Computed values

tetragonal Ge2LaPd2 (I4/mmm), P = 8 GPa
functional: PBE
theoretical band-gap energy: 0.0 eV
expt.: Ge2LaPd2 (I4/mmm) at ambient pressure: band gap 0 eV (a metal, no gap)